Crystal  Symmetry  System  lab value  Theory  Remark  Result
orthorhombic CoNi$_{2}$Si$_{6}$  Immm  -  -  MACE-MPA-0 (machine-learned potential)  -  cell volume per atom 13.2 Å³/atom
tetragonal HfO$_{6}$SnSr$_{2}$ (100) surface  I4/m  slab thickness = 8.7 Å  -  GGA-PBE  -  EA 3.48 eV
trigonal CoNiRu  P3m1  gold incorporated on the ruthenium sublattice, 11.1% Au doping  -  GGA-PBE  -  density of states within about 0.4 eV of the Fermi energy 1.450 states/eV per atom; spin polarization around the Fermi energy -24.52 %; total spin magnetic moment of the cell 20.15 Bohr magnetons; maximum local spin moment 1.682 Bohr magnetons
orthorhombic CaCl$_{3}$Cs  Cmmm  cadmium incorporated on the calcium sublattice, ε$_{biaxial}$ = -1.5%, strain plane (110) in the ordered-cell basis, doping level 1/6  -  GGA-PBE  -  energy of substitution 4.04 eV
rhombohedral Al$_{2}$CTe  R3m  -  -  GGA-PBEsol  -  cell volume per atom 19.0 Å³/atom
orthorhombic Cd$_{2}$O$_{4}$Sn  Pbam  zinc incorporated on the cadmium sublattice, substituted fraction x = 1/8  -  PW91  -  calculated maximum bandgap in the neighbourhood of the Fermi energy 0.531 eV; calculated occupied-unoccupied gap 0.531 eV
orthorhombic Hf$_{3}$NbO$_{8}$  Pmm2  neutral vacancy on the hafnium sublattice (site 1 of 2), supercell size: 24 atoms  -  GGA-PBEsol  doubtful  density of states within about 0.4 eV of the Fermi energy 0.361 states/eV per atom
trigonal HfSSe  P3m1  phosphorus incorporated on the sulfur sublattice, substituted fraction x = 1/9  -  GGA-PBE  -  calculated maximum bandgap in the neighbourhood of the Fermi energy 0.479 eV; calculated occupied-unoccupied gap 0.000 eV
Heusler LiPd2Ge  Fm-3m  neutral Ge vacancy, 32-atom cell  -  r²SCAN  -  density of states within about 0.4 eV of the Fermi energy 0.438 states/eV per atom
SnO2  P3121  (0001) surface, 12.8 Å film  SnO2 (P42/mnm): electron affinity = 4.3 eV  r²SCAN  -  EA 5.48 eV
InAl2P2As  Imm2  (100) surface, 8.0 Å film  -  HSE06@PBE  -  EA 3.83 eV
aluminum trichloride  C2/m, monoclinic  sheet, 2-layer  -  PBE+D3(BJ)  -  calculated E$_{g}$^dir 5.401 eV
trigonal Co$_{2}$Nb$_{5}$S$_{12}$Ta  P321  -  -  GGA-PBEsol  -  E$_{f}$ -1.14 eV atom⁻¹
Mg2ZnO3  P-3m1  (10-10) surface, 5.1 Å film  -  GGA-PBEsol  doubtful: it includes the strain energy of another functional's geometry  surface energy 2.32 J m-2
tetragonal N$_{2}$TiV (110) surface  P4/mmm  slab thickness = 10.3 Å  -  PET-OMat-S (machine-learned potential)  -  surface energy 0.86 J m-2
orthorhombic tridymite (O$_{2}$Si)  C222$_{1}$  (110) surface plane, slab thickness = 8.7 Å  O2Si (amorphous): mean surface energy = 0.259 J/m² (296 K, surface enthalpy, dried precipitated silica gel, heat of solution calorimetry)  GGA-PBE  doubtful: it includes the strain energy of another functional's geometry  surface energy 1.20 J m-2
orthorhombic GaNbO$_{4}$ (010) surface  Cmmm  slab thickness = 13.4 Å  -  GGA-PBEsol  -  ionization energy 7.24 eV
TaMo2  Fmmm  (100) surface, 9.5 Å film  -  GGA-PBEsol  -  density of states within about 0.2 eV of the Fermi energy 1.033 states/eV per atom
monoclinic AlGaO$_{3}$ (001) surface  -  slab thickness = 22.2 Å  -  GGA-PBEsol  -  ionization energy 6.69 eV
ordered Ta$_{0.5}$Nb$_{0.5}$N  -  (010)-oriented slab, slab thickness of about 12 Å, indexed in the ordered cell, N atoms nearest the surface replaced with C  -  LDA  -  density of states within about 0.2 eV of the Fermi energy 0.348 states/eV per atom
rock-salt LiCl  Fm-3m  -  volume = 17.00 Å³/atom (diffraction)  GGA-PBEsol  -  cell volume per atom 16.4 Å³/atom
trigonal BGaP$_{2}$ (11$\bar{2}$0) surface  P3m1  slab thickness = 3.5 Å  -  PBE+D4  doubtful: it includes the strain energy of another functional's geometry  surface energy 0.73 J m-2
W2ReS6  Cm  -  -  PBE+D3(BJ)  -  cell volume per atom 17.1 Å³/atom
orthorhombic ordered Zr$_{0.2}$Ti$_{0.8}$N (001) surface  Immm  slab thickness = 15.2 Å  -  GGA-PBEsol  -  density of states within about 0.2 eV of the Fermi energy 0.453 states/eV per atom
GaSb  -  neutral antimony-on-gallium antisite, Ga-rich limit, 32-atom supercell  -  PET-OMat-S (machine-learned potential)  -  formation energy E$_{f}$ 1.81 eV
rhombohedral ClNZr  R$\bar{3}$m  -  volume = 17.29 Å³/atom (diffraction)  rev-vdW-DF2  -  cell volume per atom 17.4 Å³/atom
hexagonal AgCaP (10$\bar{1}$0) surface  P$\bar{6}$2m  slab thickness = 6.1 Å  -  GGA-PBE  -  average nearest-neighbour interatomic distance 2.687 Å; z$_{max}$ − z$_{min}$ of the slab's atomic positions 4.931 Å; min. internuclear distance 2.573 Å
monoclinic AlAs$_{3}$Ga$_{2}$ (010) surface  Cm  slab thickness = 18.1 Å  -  HSE06@PBE  -  calculated band gap E$_{g}$ 1.50 eV
GeSi2C2Sn  I-4m2  neutral C interstitial, 54-atom cell, from the pure elements  -  MACE-MPA-0 (machine-learned potential)  doubtful: it relaxed to a cell whose proportions differ from the given one's by over 8%  formation energy E$_{f}$ 2.57 eV
monoclinic N$_{3}$SiYZn  Cc  -  -  GGA-PBE  doubtful  direction-averaged hole mass m$_{h}$ (harmonic mean) 1.590 m_0
hexagonal Ba$_{3}$GaN$_{3}$ (0001) surface  P6$_{3}$/m  slab thickness = 8.5 Å  -  vdW-DF-C09  -  EA 1.77 eV
rhombohedral Cd$_{2}$GeO$_{6}$Si  R3  -  -  PBE+D3(BJ)  doubtful: it includes the strain energy of another functional's geometry  E$_{f}$ -1.77 eV atom⁻¹